Calculated properties

ZnCu₂O₄ [Fddd, orthorhombic], substitutional Ag on the Cu site (Ag_Cu), on 1 of 8 sublattice sites by DFT-PBE => lattice parameter a 7.820 Å, b 7.819 Å, cell length c 10.99 Å, average distance from the impurity site to the 4 nearest atoms 2.012 Å, ΔV/V (per-atom volumes) 2.818 %
ordered Mg₀.₅Zn₀.₅O [P3m1, trigonal], substitutional Ga on the Zn site (Ga_Zn) (site 2 of 2), on 1 of 8 sublattice sites by DFT-PBEsol => lattice parameter a 3.265 Å, cell length c 10.35 Å, average distance from the impurity site to the 4 nearest atoms 1.896 Å, ΔV/V (per-atom volumes) 0.901 %
ordered Sb₂Se₀.₅S₂.₅ [P1, triclinic] by PBE+D3(BJ) => lattice parameter a 3.903 Å, b 6.759 Å, cell length c 9.396 Å
ordered InSe₀.₇₅S₀.₂₅ [P3m1, trigonal], substitutional Pb on the In site (Pb_In) (site 4 of 4), 25% Pb-doped, under +1% (0001) epitaxial strain by PBE+D3(BJ) => lattice parameter a 4.035 Å, cell length c 16.23 Å, average distance from the impurity site to the 4 nearest atoms 2.927 Å, ΔV/V (per-atom volumes) -1.628 %
CoPdSi [P-62m], Ge substituting for Si (next to 6 Co and 3 Pd), 1 in 9 by DFT-PBEsol => lattice parameter a 5.957 Å, cell length c 3.611 Å, average distance from the impurity site to the 9 nearest atoms 2.403 Å, ΔV/V (per-atom volumes) 0.811 %
NiTe₂ [C2/m, monoclinic], with -0.75% equibiaxial strain applied parallel to (101̄0) by rev-vdW-DF2 => lattice parameter a 6.810 Å, b 3.808 Å, cell length c 5.083 Å
Ti₆Hf₂CN₇ [I4/mmm, tetragonal], substitutional Sn on the Ti site (Sn_Ti) (next to 1 C and 5 N), on 1 of 12 sublattice sites by DFT-PBEsol => lattice parameter a 6.128 Å, cell length c 8.702 Å, average distance from the impurity site to the 6 nearest atoms 2.192 Å, ΔV/V (per-atom volumes) 2.095 %
ordered Cd₀.₅Zn₀.₅O [R3m, rhombohedral] by DFT-r2SCAN => lattice parameter a 3.373 Å, cell length c 17.08 Å, volumetric mass density 6.210 g/cc, ⟨dNN⟩ 2.021 Å, separation of the closest pair of atoms 1.938 Å
MgAlInO₄ [R3m, rhombohedral] by DFT-r2SCAN => lattice parameter a 3.280 Å, cell length c 25.11 Å, volumetric mass density 4.900 g/cc, ⟨dNN⟩ 1.939 Å, mean interatomic distance between indium and its 6 nearest neighbouring atoms 2.186 Å
Cd₂Mg₂S₃Se [Cmmm, orthorhombic], -1% (010) epitaxial strain, {001} in tetragonal indexing by DFT-PBE => lattice parameter a 7.623 Å, b 10.99 Å, cell length c 3.810 Å
3C-SiC [F4̄3m, cubic], substitutional Ga on the Si site (Ga_Si), on 1 of 16 sublattice sites by DFT-r2SCAN => lattice parameter a 4.373 Å, ΔV/V (per-atom volumes) 1.259 %
InGaS3 [R3c] by DFT-PBEsol => lattice parameter a 6.362 Å, cell length c 17.03 Å, volumetric mass density 4.685 g/cc, ⟨dNN⟩ 2.433 Å, separation of the closest pair of atoms 2.405 Å
MgHgSe2 [R3m], As substituting for Se (next to 1 Hg and 3 Mg), 7.14% As by DFT-PBE => lattice parameter a 4.336 Å, cell length c 21.19 Å, average distance from the impurity site to the 4 nearest atoms 2.583 Å, ΔV/V (per-atom volumes) -0.119 %
trigonal Te [P3₂21, trigonal], with +1.6% equibiaxial strain applied parallel to (0001) by rev-vdW-DF2 => lattice parameter a 4.464 Å, cell length c 5.934 Å; vs measured: unstrained Te (P3221): a = 4.447, c = 5.915 Å (diffraction)
Cd₂MgS₃ [I4̄m2, tetragonal] by DFT-PBE => lattice parameter a 4.145 Å, cell length c 17.48 Å
NiCu2Al4 [R3m] by DFT-PBE => lattice parameter a 2.757 Å, cell length c 45.11 Å, volumetric mass density 4.926 g/cc, ⟨dNN⟩ 2.581 Å, separation of the closest pair of atoms 2.441 Å
RbBr, (001)-oriented film, around 10 Å in thickness by DFT-PBEsol => lattice parameter a 4.838 Å, ⟨dNN⟩ 3.403 Å, vertical distance between the top and bottom atoms 6.842 Å
PtIrO₄ [Cmmm, orthorhombic] by DFT-PBE => lattice parameter a 6.432 Å, b 6.467 Å, cell length c 3.207 Å, volumetric mass density 11.23 g/cc, ⟨dNN⟩ 1.989 Å, separation of the closest pair of atoms 1.977 Å
wurtzite AlAs [P63mc], Zn substituting for Al, 1 in 18 by DFT-PBEsol => lattice parameter a 4.006 Å, cell length c 6.583 Å, average distance from the impurity site to the 4 nearest atoms 2.439 Å, ΔV/V (per-atom volumes) -0.207 %
NbHf₂TaSi₄ [Pmmm, orthorhombic] by DFT-r2SCAN => lattice parameter a 3.696 Å, b 4.689 Å, cell length c 7.591 Å, volumetric mass density 9.380 g/cc, ⟨dNN⟩ 2.632 Å, mean interatomic distance between tantalum and its 4 nearest neighbouring atoms 2.612 Å
Ir2ZnB2 [I4/mmm], Mg substituting for Zn, 1 in 5 by DFT-PBEsol => lattice parameter a 2.958 Å, cell length c 12.69 Å, average distance from the impurity site to the 12 nearest atoms 2.756 Å, ΔV/V (per-atom volumes) 0.787 %
ordered Mg₀.₅Zn₀.₅Te [R3m, rhombohedral] by DFT-PBEsol => lattice parameter a 4.409 Å, cell length c 21.80 Å, volumetric mass density 4.680 g/cc, ⟨dNN⟩ 2.669 Å, mean interatomic distance between tellurium and its 4 nearest neighbouring atoms 2.710 Å
Ga5PAs4 [I-4], Sn substituting for Ga (next to 3 As and 1 P), 1 in 15 by DFT-PBE => lattice parameter a 9.090 Å, cell length c 5.755 Å, average distance from the impurity site to the 4 nearest atoms 2.638 Å, ΔV/V (per-atom volumes) 2.891 %
SnHgSr₂ [I4/mmm, tetragonal] by DFT-PBE => lattice parameter a 5.747 Å, cell length c 8.051 Å, volumetric mass density 6.177 g/cc, ⟨dNN⟩ 3.508 Å, mean interatomic distance between strontium and its 8 nearest neighbouring atoms 3.508 Å